formula; space group; system; method; result; lab value
LiMgHf2B5; R3m, No. 160; -; DFT-r2SCAN; "elongation of the equilibrium shape 1; flatness of the equilibrium shape 6.54; share of the equilibrium shape on its main form of face 75 %; mean surface energy of the equilibrium shape 0.89 J/m²; formation energy of a 5 nm particle -0.605 eV per atom; sphericity of the equilibrium shape 0.55"; -
AuIn3As2Te2; P-4m2, No. 115; -; r2SCAN+rVV10; formation energy -0.29 eV/atom; -
Pd5AlTe2; I4/mmm, No. 139; (001) surface; learned potential, on a structure that it relaxed and DFT didn't; "adsorption energy of H by a learned potential, on a structure that it relaxed and DFT didn't 0.05 eV; adsorption energy of SH by a learned potential, on a structure that it relaxed and DFT didn't 0.42 eV; adsorption energy of H less that of SH by a learned potential, on a structure that it relaxed and DFT didn't -0.37 eV"; -
Si3N4; C2/m; -; DFT-r2SCAN; bulk modulus 183 GPa; Si3N4 (β, P63/m): bulk modulus = 225 GPa (ceramic, sintered with 2 wt% Al2O3 and 6 wt% Y2O3, over 99.5% dense)
CoFe4Te4; I4, No. 79; -; a learned potential, on slabs that it relaxed and DFT didn't; "mean surface energy of the equilibrium shape, from slabs that a learned potential relaxed and DFT didn't 0.46 J/m²; share of the equilibrium shape on its main form of face, from slabs that a learned potential relaxed and DFT didn't 36 %; flatness of the equilibrium shape, from slabs that a learned potential relaxed and DFT didn't 1; elongation of the equilibrium shape, from slabs that a learned potential relaxed and DFT didn't 2.4; sphericity of the equilibrium shape, from slabs that a learned potential relaxed and DFT didn't 0.81"; -
Sr16Co7PtMo8O48; P-1; -; r2SCAN+U; bulk modulus 142 GPa; -
Ti2Bi; I41/acd, No. 142; -; DFT-r2SCAN; computed band gap 0.00 eV; -
TaMoC; P4/nmm, No. 129; single copper impurity atom; DFT-r2SCAN; "heat of solution of Cu 0.77 eV; heat of solution of Cu at saturation 0.77 eV; change of volume by one atom of Cu -2.9 Å³; excess of the heat at saturation over that from the element 0.00 eV"; -
BaCu3O4; Cmmm, No. 65; -; r2SCAN+U+rVV10; bulk modulus 92 GPa; -
ZnAl26As26Te; F-43m, No. 216; -; r2SCANh; net magnetic moment 0.00 μB/atom; -
BaTiTeO6; Pnma; -; DFT-HSE06; computed band gap 3.46 eV; -
CuTcO4; P-43m; -; r2SCAN+U+rVV10; formation energy -1.30 eV/atom; -
YAlB2O6; C2/c, No. 15; -; an estimate of Ce³⁺'s light (r2SCAN+U ΔSCF and a learned potential's force constants, scaled to measurement); estimated energy of Ce³⁺'s 5d-4f emission 3.62 eV; -
Cs2HfW2TeO12; C2/m, No. 12; neutral V_{O} center, under oxygen-rich conditions; DFT-HSE06; formation energy 2.13 eV; -
In2CrMo5S6; Pm, No. 6; -; r2SCAN+rVV10; net magnetic moment 0.00 μB/atom; -
YGe4; P-3m1, No. 164; -; DFT-r2SCAN; volume 22.7 Å³/atom; -
B11C12N9; Fmm2, No. 42; -; DFT-r2SCAN; bulk modulus 128 GPa; -
Tb2Se3; Fddd, No. 70; -; DFT-r2SCAN; bulk modulus 45 GPa; -
CaBiO(PO4); P21/c, No. 14; -; DFT-r2SCAN; net magnetic moment 0.00 μB/atom; -
β-KBiS2; -; -; r2SCAN+rVV10; formation energy -0.95 eV/atom; -
NaSr2(SO4)(SeO4)(OH); P3121, No. 152; -; DFT-r2SCAN; "density 3.73 g/cm³; cohesive energy 4.51 eV/atom"; -
NiCu2Be3; P-3m1, No. 164; -; DFT-r2SCAN; net magnetic moment 0.00 μB/atom; -
α-WSi2; -; (110) surface; the study of adsorption in HSE06+D4 (starting from r2SCAN's structures); "adsorption energy of H by HSE06+D4 -0.42 eV; adsorption energy of Cl by HSE06+D4 -1.48 eV; adsorption energy of H less that of Cl by HSE06+D4 1.06 eV"; -
Zr3O; Imma, No. 74; -; DFT-r2SCAN; volume 18.0 Å³/atom; Zr3O (R-3c): volume = 17.83 Å³/atom (diffraction)